Q: What does GFN1-xTB (tight binding) give for ordered Sn0.0625Ge0.1875Si0.75 [Cm] (biaxial ε_∥ = +1.6%, (100) plane)?
A: The computed bandgap energy is 0.22 eV.

Task: estimate the PBE result for HfGeO4 [P-4m2] (remark: doubtful: it includes the strain energy of another functional's geometry).
Answer: E_form -2.35 eV atom⁻¹

Task: estimate the rSCAN result for KBaZrNbO6 [F-43m] (fixed KBaTiNbO6 cell).
Answer: computed bandgap energy 2.95 eV

Q: What does PBEsol give for InGaSb2 [P3m1] (-2% biaxial strain in the (10-10) plane)?
A: The lattice constant c is 7.204 Å, the density is 5.772 g cm⁻³, the average nearest-neighbor distance ⟨d_NN⟩ is 2.671 Å, the shortest center-to-vertex distance in the Ga coordination polyhedron is 2.627 Å, the distance from Ga to its farthest first-shell neighbor is 2.699 Å and the strain component in the direction normal to (10-10) is 1.511 %.

Q: What does PET-OMat-S (machine-learned potential) give for an atomically thin sheet of CoCl2?
A: The frequency of the lowest Γ-point optical mode (negative values denote imaginary frequencies) is 140.9 1/cm.

Task: estimate the SevenNet-0 (machine-learned potential) result for In2AlP2As [P3m1] (biaxial ε_∥ = -3%, (0001) plane).
Answer: volume per atom 24.4 Å³/atom

Task: estimate the PBE+D3(BJ) result for ordered Hf0.75Zr0.25S1.75Se0.25 [Cm].
Answer: computed bandgap energy 0.62 eV

Task: estimate the PET-OMat-S (machine-learned potential) result for Ca2TiRuO6 [P4/mmm].
Answer: elastic stiffness c44 64.69 GPa, ν (Hill average) 0.303, longitudinal sound velocity v_l (polycrystalline) 7.815 km s⁻¹, shear sound speed (polycrystalline) 4.156 km s⁻¹ and elastic-constant Debye temperature T_D 606.9 K

Q: What does PW91 give for SrTiO3 [Pm-3m] (fixed SrZrO3 cell)?
A: The computed min. direct gap is 1.955 eV.
When unstrained SrTiO3 (cubic perovskite, Pm-3m) is measured, the smallest direct gap is 3.75 eV (Γ-Γ).

Task: estimate the PBE result for GaAlAs2 [Ima2].
Answer: E_form -0.41 eV atom⁻¹

Task: estimate the PET-OMat-S (machine-learned potential) result for B1 ZnTe.
Answer: volume per atom 24.2 Å³/atom
Measurements on ZnTe (F-43m) find a volume of 28.22 Å³/atom (diffraction).

Task: estimate the non-SCC DFTB (tight binding) result for β-tridymite SiO2 [P63/mmc] (uniaxial strain ε = +0.8% along [0001]).
Answer: volume per atom 16.3 Å³/atom
Experimentally, unstrained SiO2 (P63/mmc) has a volume of 15.23 Å³/atom (diffraction).

Q: What does r²SCAN give for ScAlO3 [Cm]?
A: The computed min. direct gap is 4.892 eV.

Task: estimate the MACE-MPA-0+D3(BJ) (machine-learned potential) result for LiH2OCl [Cmcm].
Answer: E_form -1.56 eV atom⁻¹
In the lab, it shows a formation enthalpy of -712.5 kJ/mol, or -1.477 eV/atom (powder, 298.15 K, National Bureau of Standards evaluation of thermochemical measurements).

Task: estimate the PBE result for LiNbO3-type TiFeO3 (biaxial ε_∥ = +1%, (0001) plane).
Answer: net spin moment 0.00 μ_B/atom

Q: What does BLYP give for ordered Cd0.5Mg2.5Sb2 [P-42m] (remark: doubtful: it includes the strain energy of another functional's geometry)?
A: The E_form is -0.28 eV atom⁻¹.